- BaCaMg in No. 129: HSEsol+SOC cell volume per atom 41.4 Å3/atom
- InGa2AlSb4 in P-42m, +1% biaxial strain in the (001) plane: optB88-vdW cell volume per atom 32.3 Å3/atom
- BaPbTe₂ in No. 166: DFT (PBEsol) cell volume per atom 37.6 Å3/atom
- VF₅ in No. 9, at 1 gigapascals: HSE06+D3(BJ) cell volume per atom 13.8 Å3/atom [experiment: VF5 (Pnma) at ambient pressure: volume 14.16 Å³/atom (diffraction)]